In the lab, Al2Cu (I4/mcm) at ambient pressure shows a volume of 14.96 Å³/atom (diffraction). When fluorite-type Al₂Cu [Fm3̄m] (at 5 GPa) is calculated with GGA-PBE, the volume per atom is 16 Å³/atom.
When B2 Ga1 N3 [Fmm2] is calculated with r2SCAN+rVV10, the directionally averaged hole effective mass (harmonic mean) is 1.094 mₑ.
We ran GGA-PBE on Na2 S4 Ti1 W1 [P3m1] (at 1 GPa) and found that its spin polarisation in the vicinity of the Fermi level is -8.12 %.
Experiment gives BeO (P42/mnm) a volume of 6.97 Å³/atom (diffraction). When beryllia (BeO) [P4₂/mnm] is calculated with PET-MAD-S 1.6 (machine-learned potential), the volume per atom is 7 Å³/atom.
When Cl1 H1 Na2 [R3̄m] (+3% biaxial strain in the (0001) plane) is calculated with revTPSS, the volume per atom is 19 Å³/atom.
We ran PBE+U on Sr5Ni2V3O14 [P-3m1] and found that its a-axis lattice constant is 5.602 Å and its cell parameter along the c axis is 11.88 Å.
When Cd2 S1 Se1 [P4̄m2] (P-4m2 order with 67% unlike pairs) is calculated with GGA-PBEsol, the volume per atom is 26 Å³/atom.
When Ge1 Hf1 O8 Si1 Zr1 [P1̄] is calculated with PET-MAD-S 1.6 (machine-learned potential), the minimum optical phonon frequency ω_min at the Γ point (imaginary modes negative) is 80.72 1/cm.
When Ge3 Si1 Sn2 [Imm2] is calculated with LDA, the density of states within about 0.2 eV of the Fermi energy is 0.030 states/eV per atom.
When Hf2TiTaN4 [P2/m] is calculated with SCAN, the density of states within about 0.2 eV of the Fermi energy is 0.376 states/eV per atom.
We ran TASK on B1 N2 Sc1 [P3m1] (at 5 GPa) (remark: doubtful) and found that its conduction-band effective mass is 0.85 mₑ.
We ran LDA on vanadium dioxide (VO₂) [Fm3̄m] (at 6 GPa) and found that its density of states within about 0.2 eV of the Fermi energy is 0.643 states/eV per atom, its average Fermi velocity is 1.520 10⁵ m/s, its spin polarisation in the vicinity of the Fermi level is 99.99 % and its maximum atom-resolved spin moment is 0.977 μB.
We ran GGA-PBE on Hf3 O8 Zr1 [Amm2] and found that its volume per atom is 11 Å³/atom.
When Ga2TeSe [R3m] is calculated with r2SCAN+D3(BJ), the a-axis lattice constant is 3.921 Å, the cell parameter along the c axis is 24.71 Å, the calculated density is 5.241 g/cm3, the mean distance to the closest neighbouring atom is 2.496 Å, the shortest Se nearest-neighbour distance is 2.511 Å and the first-shell Se bond distance (max.) is 2.511 Å.
When Br5 Cl1 Fe1 Mg2 [P3m1] is calculated with LDA, the density of states within about 0.2 eV of the Fermi energy is 0.433 states/eV per atom, the spin polarisation in the vicinity of the Fermi level is -100 % and the maximum atom-resolved spin moment is 3.484 μB.
When Co1 Mn1 O2 [I4₁/amd] is calculated with GGA-PBEsol, the density of states within about 0.2 eV of the Fermi energy is 1.008 states/eV per atom, the spin polarisation in the vicinity of the Fermi level is -40.66 % and the maximum atom-resolved spin moment is 3.924 μB.
We ran GGA-PBEsol on As1 Ga1 In2 P2 [P3m1] and found that its bulk modulus is 66 GPa.
When LuRbTe2 [I4/mcm] is calculated with HSE06@PBE, the calculated smallest valence-to-conduction band gap at the same k-point is 2.567 eV.
When Bi1 In1 O6 Sc2 [Cm] is calculated with GGA-PBEsol, the conduction-band effective mass is 1.46 mₑ.
We ran GGA-PBEsol on Al1 N5 Sc2 Y2 [Cm] and found that its calculated density is 5.006 g/cm3, its mean distance to the closest neighbouring atom is 2.149 Å, its a-axis lattice constant is 10.12 Å, its lattice constant b is 4.618 Å, its cell parameter along the c axis is 7.166 Å and its cell angle beta (conventional cell) is 133.7 deg.
We ran r²SCAN on indium(III) phosphide (InP) [P6₃/mmc] and found that its density of states within about 0.2 eV of the Fermi energy is 0.303 states/eV per atom, its average Fermi velocity is 6.380 10⁵ m/s and its ΔE relative to the ZB phase is 338.8 meV atom⁻¹.
We ran SCAN on V2ZnAl [P4/mmm] and found that its density of states within about 0.2 eV of the Fermi energy is 0.690 states/eV per atom and its average Fermi velocity is 3.020 10⁵ m/s.
We ran r2SCAN+rVV10 on zirconium orthosilicate (ZrSiO₄) [Cmmm] and found that its calculated smallest valence-to-conduction band gap at the same k-point is 1.970 eV.
We ran GGA-PBE on C2 Hf1 Si1 [P6₃mc] and found that its calculated E_gap is 1.1 eV.
As measured, unstrained SiC (6H, P63mc) has a band gap of 3.0 eV (300 K). We ran PBE+D3(BJ) on silicon carbide (SiC) [P3m1] (+1.5% biaxial strain in the (10-10) plane) and found that its calculated E_gap is 1.7 eV.
When Mg1 O2 Zn1 [P3m1] is calculated with GGA-PBEsol, the static dielectric constant κ is 17.
When La2 O6 Sc1 Ti1 [P4/mmm] (at 1.5 GPa) is calculated with GGA-PBE (remark: doubtful), the net spin moment is 0.0 μB/atom.
We ran PBEsol+SOC on C2 Nb1 Si1 [P3m1] and found that its density of states within about 0.2 eV of the Fermi energy is 0.587 states/eV per atom and its average Fermi velocity is 3.027 10⁵ m/s.
When Al1 O4 Sc1 Zn1 [R3m] (-3% biaxial strain in the (0001) plane) is calculated with PW91, the volume per atom is 11 Å³/atom.
When Cu1 Ga1 S1 Se1 [P3m1] (-1% biaxial strain in the (11-20) plane) is calculated with GGA-PBE, the a-axis lattice constant is 3.919 Å, the cell parameter along the c axis is 6.348 Å, the calculated density is 4.755 g/cm3, the mean distance to the closest neighbouring atom is 2.345 Å, the shortest Ga nearest-neighbour distance is 2.377 Å and the first-shell Ga bond distance (max.) is 2.473 Å.
When Mg1 O3 Zn2 (alloy, P63mc) is measured, the band gap is 3.99 eV (film, optical transmission). When Mg1 O3 Zn2 [Cm] (Cm order with 39% unlike pairs) is calculated with HSE06@PBE, the calculated E_gap is 3.4 eV.
When Nb2S5 [Pmmn] is calculated with RPBE (remark: doubtful: it includes the strain energy of another functional's geometry), the formation energy per atom is -0.6 eV atom⁻¹.